compound  symmetry  system  experiment  method  remark  highest zone-center phonon [cm-1]
wurtzite SiC  -  +0.75% biaxial strain parallel to (0001)  unstrained SiC (3C (zinc blende), F-43m): highest zone-centre phonon = 797.5 cm⁻¹ (292 K, FTIR reflectance)  Vashishta (force field)  without LO-TO splitting  1001
Sn2CuCo5  Pmm2  -  -  PET-OMat-S (machine-learned potential)  without LO-TO splitting  245
NbHfPb2O6  P4/mmm  -  -  MACE-MPA-0 (machine-learned potential)  without LO-TO splitting  628
gamma′-Pt3Al  -  lattice fixed to that of FePt3  -  DFT (LDA)  without LO-TO splitting  237
Ag2Ge2O3  R-3m  -  -  DFT (PBEsol)  without LO-TO splitting  642
wurtzite AlP  -  -  -  DFT (PBEsol)  without LO-TO splitting  433
TaS2  -  isolated sheet  -  PET-OMAD-S (machine-learned potential)  without LO-TO splitting  384
Ga6As2PSb3  P31m  -  -  DFT (PBE)  without LO-TO splitting  323
HfSnO4  Cmmm  on the lattice of HfGeO4  -  PET-OMAD-S (machine-learned potential)  without LO-TO splitting  911
AlBN2  R3m  -  -  SevenNet-l3i5 (machine-learned potential)  without LO-TO splitting  965
InN  -  -  InN (F-43m): highest zone-centre phonon = 457 cm⁻¹ (film, Raman scattering)  DFT (PBEsol)  without LO-TO splitting  562
antifluorite K2Se  Fm-3m  +3% biaxial strain in the (001) plane  -  DFT (PBEsol)  without LO-TO splitting  121
AgMo5  P2/m  -  -  MACE-MPA-0 (machine-learned potential)  without LO-TO splitting  189
hcp Ir  P63/mmc  at 20 GPa  -  MEAM (force field)  without LO-TO splitting  303
ZnSiTe3  R3c  -  -  MACE-MPA-0 (machine-learned potential)  without LO-TO splitting  256
Cu3Au-type Ir3Sc  -  lattice fixed to that of ScPt3  -  PET-OMat-S (machine-learned potential)  without LO-TO splitting  229
rutile SnO2  P42/mnm  -2% biaxial strain in the (001) plane  unstrained SnO2 (rutile, P42/mnm): highest zone-centre phonon = 779.2 cm⁻¹ (powder, Raman)  rigid-ion Morse (force field)  without LO-TO splitting  905
wurtzite HgTe  P63mc  +2.4% biaxial strain in the (11-20) plane  HgTe (zinc blende, F-43m): highest zone-centre phonon = 116 cm⁻¹ (film, 1.5 K, resonant Raman scattering)  DFT (r2SCAN)  without LO-TO splitting  126
NbTiGe2  R-3m  -  -  DFT (PBEsol)  without LO-TO splitting  295
ordered Hg0.25Cd0.75S0.75Se0.25  P3m1  lattice fixed to that of HgZn3S3Se  -  PET-OMat-S (machine-learned potential)  without LO-TO splitting  364
SnCdS2  P4/mmm  +3% uniaxial strain along [100]  -  DFT (r2SCAN)  without LO-TO splitting  194
TaSiC2  P63mc  -  -  PET-MAD-S 1.6 (machine-learned potential)  without LO-TO splitting  776
ordered Ge0.25Si0.75  P-4m2  +1% biaxial strain parallel to (100)  Ge0.25Si0.75 (diamond-type random alloy, Fd-3m): highest zone-centre phonon = 502 cm⁻¹ (film, 300 K, Raman scattering)  DFT (PBEsol)  without LO-TO splitting  482
ordered Sc0.8In0.2N  R-3m  -  -  MACE-MPA-0 (machine-learned potential)  without LO-TO splitting  606